Simulation summary

Calculations on Ti10CdIn (space group C2/m) (-3% uniaxial strain along [100]) with optPBE-vdW yield a volume of 17.8 Å3/atom. Calculations on Ta₃Se (space group No. 223) with PET-OMat-S (machine-learned potential) yield a volume of 17.6 Å3/atom. With MACE-MPA-0 (machine-learned potential), we obtain for Sr2ZnIn3 (space group Cm) a volume of 28.6 Å3/atom. With PBEsol, we obtain for PbNiO₃ (space group No. 148) a volume of 14.6 Å3/atom. Calculations on MoNb₅ (space group No. 65) (-3.6% uniaxial strain along [010]) with LDA yield a volume of 16.7 Å3/atom. Calculations on Pt₃Hf₅ (space group No. 115) (+3% uniaxial strain along [001]) with PBEsol yield a volume of 18.5 Å3/atom. In experiments on Y2C (R-3m), the volume is 22.71 Å³/atom (diffraction). Calculations on yttrium hypocarbide electride with rev-vdW-DF2 yield a volume of 22.7 Å3/atom. Calculations on Lu₂Ba₃O₇ (space group No. 139) (at 12 GPa) with PET-MAD-S 1.6 (machine-learned potential) yield a volume of 15.1 Å3/atom. With GFN1-xTB (tight binding), we obtain for B₄NP₃ (space group No. 156) a volume of 10.5 Å3/atom. Calculations on InScSe₃ (space group No. 11) with optB88-vdW yield a volume of 28.0 Å3/atom. Measurements on AlPtCa (Pnma) find a volume of 19.82 Å³/atom (293 K, diffraction). With HSE06, we obtain for AlPtCa (space group No. 129) a volume of 21.3 Å3/atom. Calculations on ZnNb₂ (space group No. 129) with PET-OMAD-S (machine-learned potential) yield a volume of 16.6 Å3/atom. With PBEsol, we obtain for Mn₃TaGe₂C₂ (space group No. 156) a volume of 11.5 Å3/atom. With GFN1-xTB (tight binding), we obtain for CdPb₃Se₄ (space group No. 166) a volume of 25.7 Å3/atom. With SevenNet-l3i5 (machine-learned potential), we obtain for CoWZrSi₂ (space group No. 119) a volume of 15.5 Å3/atom. In the lab, GaAs (F-43m) shows a volume of 22.59 Å³/atom (diffraction). Calculations on wurtzite gallium monoarsenide (space group No. 186) with GFN1-xTB (tight binding) yield a volume of 24.1 Å3/atom. Experimentally, unstrained PbTe (Fm-3m) has a volume of 33.60 Å³/atom (diffraction). With GAM, we obtain for lead monotelluride (PbTe) (space group No. 194) (-0.8% uniaxial strain along [11-20]) a volume of 39.1 Å3/atom. Calculations on CdCa₄ (space group No. 87) with PET-OMAD-S (machine-learned potential) yield a volume of 35.3 Å3/atom. With PBEsol, we obtain for AuAgLaSi₂ (space group No. 22) a volume of 19.0 Å3/atom. With HISS, we obtain for Ga₃InN₃As (space group No. 8) (+2% biaxial strain in the (010) plane) a volume of 14.8 Å3/atom. With rVV10, we obtain for Nb₂PtS₄Se₂ (space group No. 12) a volume of 20.9 Å3/atom. Calculations on Cd₃Be₃Se₂Te₄ (space group No. 156) with r2SCAN yield a volume of 26.8 Å3/atom. With PBEsol, we obtain for MgTiN2 (space group Pmmn) a volume of 11.8 Å3/atom. Experimentally, MoN (P63mc) has a volume of 10.01 Å³/atom (diffraction). Calculations on molybdenum mononitride (MoN) (space group No. 194) with r2SCAN+D3(BJ) yield a volume of 9.9 Å3/atom.